{"compound": "TiCr2", "space_group": "Fd-3m", "system": "+1.5% biaxial strain in the (001) plane", "method": "HSE06", "remark": "without LO-TO splitting", "highest zone-center phonon frequency [cm⁻¹]": 399}
{"compound": "AlBa2Si3", "space_group": "Imm2", "method": "PBEsol", "remark": "without LO-TO splitting", "highest zone-center phonon frequency [cm⁻¹]": 388}
{"compound": "PdNi2S4", "space_group": "Cmmm", "system": "under an applied pressure of 12 GPa", "method": "HSE06", "remark": "without LO-TO splitting", "highest zone-center phonon frequency [cm⁻¹]": 358}
{"compound": "ordered Mo0.75W0.25Se3", "space_group": "P-1", "method": "PET-MAD-S 1.6 (machine-learned potential)", "remark": "without LO-TO splitting", "highest zone-center phonon frequency [cm⁻¹]": 281}
{"compound": "8H-zinc(II) sulfide", "space_group": "P63mc", "system": "biaxially strained by -3.6% in the (10-10) plane", "measured": "unstrained ZnS (F-43m): highest zone-centre phonon = 276.9 cm⁻¹ (inelastic neutron scattering at room temperature)", "method": "HISS", "remark": "without LO-TO splitting", "highest zone-center phonon frequency [cm⁻¹]": 373}
{"compound": "B4P3N", "space_group": "Imm2", "method": "r²SCAN+rVV10", "remark": "without LO-TO splitting", "highest zone-center phonon frequency [cm⁻¹]": 1175}
{"compound": "δ′-dititanium nitride", "method": "PBEsol", "remark": "without LO-TO splitting", "highest zone-center phonon frequency [cm⁻¹]": 653}
{"compound": "Y2La3Mg", "space_group": "P4/mmm", "system": "[110] axis strained uniaxially by +0.75%", "method": "MACE-MPA-0 (machine-learned potential)", "remark": "without LO-TO splitting", "highest zone-center phonon frequency [cm⁻¹]": 188}
{"compound": "ordered Cd0.25Hg0.25Zn0.5S", "space_group": "Cm", "system": "[010] axis strained uniaxially by -1.5%", "method": "PBEsol", "remark": "without LO-TO splitting", "highest zone-center phonon frequency [cm⁻¹]": 319}
{"compound": "SnGe5S2Te4", "space_group": "Cm", "method": "r2SCAN", "remark": "without LO-TO splitting", "highest zone-center phonon frequency [cm⁻¹]": 224}
{"compound": "Ge3Si11", "space_group": "R3m", "system": "[1-100] axis strained uniaxially by +0.8%", "method": "r2SCAN", "remark": "without LO-TO splitting", "highest zone-center phonon frequency [cm⁻¹]": 502}
{"compound": "ordered AlP0.25As0.5Sb0.25", "space_group": "I-42m", "method": "GFN1-xTB (tight binding)", "remark": "without LO-TO splitting", "highest zone-center phonon frequency [cm⁻¹]": 416}
{"compound": "InAuNi2", "space_group": "P4/mmm", "method": "PBEsol", "remark": "without LO-TO splitting", "highest zone-center phonon frequency [cm⁻¹]": 228}
{"compound": "AlMgZr2", "space_group": "Pmmm", "method": "SevenNet-0 (machine-learned potential)", "remark": "doubtful: it relaxed to a cell whose proportions differ from the given one's by over 8%; without LO-TO splitting", "highest zone-center phonon frequency [cm⁻¹]": 235}
{"compound": "Ga3In3Sb2P4", "space_group": "Cm", "method": "CHGNet 0.3.0+D3(BJ) (machine-learned potential)", "remark": "without LO-TO splitting", "highest zone-center phonon frequency [cm⁻¹]": 272}
{"compound": "Y2AsSe", "space_group": "Pmmn", "method": "PBEsol", "remark": "without LO-TO splitting", "highest zone-center phonon frequency [cm⁻¹]": 225}
{"compound": "In5P2AsN2", "space_group": "R3m", "method": "MACE-MPA-0 (machine-learned potential)", "remark": "without LO-TO splitting", "highest zone-center phonon frequency [cm⁻¹]": 516}
{"compound": "CuCdSi", "space_group": "F-43m", "method": "LDA", "remark": "without LO-TO splitting", "highest zone-center phonon frequency [cm⁻¹]": 276}
{"compound": "BaBi2O4", "space_group": "C2/m", "system": "+2.4% biaxial strain in the (100) plane, other dimensions held", "method": "HSE06+D3(BJ)", "remark": "without LO-TO splitting", "highest zone-center phonon frequency [cm⁻¹]": 688}
{"compound": "In2MgGeN4", "space_group": "I-42m", "system": "biaxially strained by -1% in the (100) plane", "method": "PET-OMAD-S (machine-learned potential)", "remark": "without LO-TO splitting", "highest zone-center phonon frequency [cm⁻¹]": 674}
{"compound": "CaF2", "space_group": "Fm-3m", "system": "+0.75% uniaxial strain along [110]", "measured": "unstrained CaF2 (fluorite, Fm-3m): highest zone-centre phonon = 323 cm⁻¹ (single crystal, 300 K, Raman spectroscopy)", "method": "PBEsol", "remark": "without LO-TO splitting", "highest zone-center phonon frequency [cm⁻¹]": 319}
{"compound": "BiSbSeTe2", "space_group": "P2/m", "system": "[010] axis strained uniaxially by +1.5%", "method": "r²SCAN+D3(BJ)", "remark": "without LO-TO splitting", "highest zone-center phonon frequency [cm⁻¹]": 170}
{"compound": "InGeGaTe3", "space_group": "I4mm", "method": "LDA", "remark": "without LO-TO splitting", "highest zone-center phonon frequency [cm⁻¹]": 141}
{"compound": "Fe6Mo2CrSi3", "space_group": "Immm", "method": "SevenNet-0 (machine-learned potential)", "remark": "doubtful: it relaxed to a cell whose proportions differ from the given one's by over 8%; without LO-TO splitting", "highest zone-center phonon frequency [cm⁻¹]": 334}